1. ZrOS (P2_13): DFT-r2SCAN average volume per atom 15.6 Å^3/atom; vs expt.: volume 15.40 Å³/atom (diffraction)